MgGa4P4S (space group R3m), on the lattice of CdGa4P4S / r2SCAN / calculated minimum vertical band gap: 1.614 eV
Ba2Au3Ge (space group Pmm2) / BEEF-vdW / formation energy: -0.71 eV per atom
Ga5P2As2Sb (space group R3m) / LDA (remark: doubtful: it includes the strain energy of another functional's geometry) / formation energy: -0.28 eV per atom
AgNiZn2 (space group P4/mmm) / PET-OMat-S (machine-learned potential) / compression modulus: 115 GPa
HfZrPt2S6Se2 (space group Cm) / HSE06+D3(BJ) / directionally averaged hole effective mass (harmonic mean): 0.641 m_e / GH: 37.18 GPa / VRH-averaged elastic modulus E: 90.44 GPa / highest Γ-point phonon frequency of the simulation cell: 351.6 1/cm / mixing energy relative to ZrPtS3Se and HfPtS3Se in the P3m1 structure: 0.254 meV atom⁻¹ / Hill-averaged Poisson ratio: 0.216
ZrTaGe2Si2 (space group C2/m) / r2SCAN / mean atomic volume: 16.6 Å3/atom
Mg2CdZn2O5 (space group R-3m), -0.75% strain applied along the [1-100] axis / PET-MAD-S 1.6 (machine-learned potential) (remark: doubtful: the result may have an error that comes from the set-up or the analysis) / Tr(κL)/3 at room temperature: 6.508 W m⁻¹ K⁻¹ / lattice contribution to the thermal conductivity normal to the c axis at room temperature: 7.279 W m⁻¹ K⁻¹ / lattice thermal conductivity parallel to c (300 K): 4.966 W m⁻¹ K⁻¹ / average lattice thermal conductivity of the isotopically pure crystal at room temperature: 6.617 W m⁻¹ K⁻¹
NiP2O6 (space group C2/m) / PBEsol / largest atomic spin magnetic moment: 1.615 Bohr magnetons
MoN (space group P6_3/mmc), -0.5% strain applied along the [0001] axis / MACE-MPA-0 (machine-learned potential) / mean atomic volume: 9.9 Å3/atom [lab value: unstrained MoN (P63mc): volume = 10.01 Å³/atom (diffraction)]
HfTiNi4 (space group F-43m) / HSE06 / calculated electronic band gap: 0.00 eV
Ti2CoRuPt2Al2 (space group C222) / PBEsol / Hill-averaged Poisson ratio: 0.339 / longitudinal sound speed in the polycrystalline material: 5.456 km s⁻¹ / isotropic aggregate VS: 2.691 km s⁻¹ / Debye temperature ΘD from the average sound velocity: 374.5 K
In2C3N6 (space group C2/m), constrained to the Y2C3N6 lattice / GW (G0W0 from r²SCAN) / calculated electronic band gap: 1.59 eV